Simulation summary

- antimony pentoxide (space group C2/c, No. 15): r²SCAN+rVV10 volume 11.4 Å3/atom [lab value: volume 11.37 Å³/atom (diffraction)]
- lead phosphate (space group P3, No. 143): r²SCANh volume 15.4 Å3/atom [lab value: Pb3(PO4)2 (C2/c): volume 13.93 Å³/atom (diffraction)]
- LaYMgO4 (space group Pnma): r2SCAN volume 15.5 Å3/atom
- TiFe2Sb (space group Fm-3m, No. 225): r2SCAN volume 13.9 Å3/atom
- ScY2O3N (space group R3m, No. 160): r2SCAN volume 13.9 Å3/atom
- Ag3HSe2O8 (space group P-1, No. 2): r2SCAN volume 13.4 Å3/atom
- Al3Nb3C (space group Fd-3m, No. 227): r2SCAN volume 14.7 Å3/atom
- Sc5LiP4S2 (space group R-3m, No. 166): r2SCAN volume 18.7 Å3/atom
- Ca(BrO3)2 (space group P-3): r²SCAN+rVV10 volume 15.5 Å3/atom
- Ti2AlN3 (space group P3m1, No. 156): r2SCAN volume 9.8 Å3/atom
- B2 NiAl (space group Pm-3m): r2SCAN volume 11.7 Å3/atom [lab value: volume 11.96 Å³/atom (diffraction)]
- Ru2Ti2Si (space group R3m, No. 160): r2SCAN volume 13.9 Å3/atom
- VFeO3 (space group R3c, No. 161): r²SCAN+U volume 10.2 Å3/atom
- AlNi2O4 (space group P4332, No. 212): r2SCAN volume 9.5 Å3/atom
- MoV2O5 (space group Cmcm, No. 63): r²SCAN+U volume 12.0 Å3/atom
- ZrRh2S5 (space group P-1, No. 2): r²SCAN+rVV10 volume 19.1 Å3/atom